[PBE+D3(BJ)] MoWO4 (space group P-6m2): average volume per atom = 11.5 A^3/atom
[LDA] WN (space group P63mc): average volume per atom = 11.4 A^3/atom [measured: WN (P-6m2): volume = 10.23 Å³/atom (diffraction)]
[PBE] LiOsO3 (space group R-3c): average volume per atom = 10.1 A^3/atom
[r²SCAN] half-Heusler TaFeSb: average volume per atom = 17.3 A^3/atom
[PBE+D3] Cd2SbPS6 (space group Cm): average volume per atom = 23.5 A^3/atom
[r²SCAN] AlGa3P4 (space group P-43m): average volume per atom = 20.3 A^3/atom
[MACE-MPA-0 (machine-learned potential)] anatase HfO2 (space group I41/amd): average volume per atom = 14.2 A^3/atom [measured: HfO2 (P21/c): volume = 11.53 Å³/atom (diffraction)]
[PBE] InTe (space group Fm-3m): average volume per atom = 30.9 A^3/atom [measured: volume = 29.22 Å³/atom (diffraction)]
[MEAM (force field)] CoCu (space group P-6m2): average volume per atom = 11.6 A^3/atom
[SevenNet-l3i5 (machine-learned potential)] CoPtCu (space group P3m1): average volume per atom = 12.8 A^3/atom
[PET-OMAD-S (machine-learned potential)] AuCuSn2 (space group P-3m1): average volume per atom = 20.3 A^3/atom
[LDA] zincblende SiGe (space group F-43m): average volume per atom = 20.9 A^3/atom
[GFN1-xTB (tight binding)] GaB3As4 (space group P-43m): average volume per atom = 15.7 A^3/atom
[PET-OMat-S+D3(BJ) (machine-learned potential)] YBi2SbS6 (space group Cm): average volume per atom = 24.9 A^3/atom
[SevenNet-l3i5 (machine-learned potential)] MgMnGe (space group P4/nmm): average volume per atom = 16.3 A^3/atom [measured: volume = 17.14 Å³/atom (diffraction)]
[PET-OMAD-S (machine-learned potential)] MnP-type ZrTe: average volume per atom = 23.8 A^3/atom [measured: volume = 24.20 Å³/atom (293 K, diffraction)]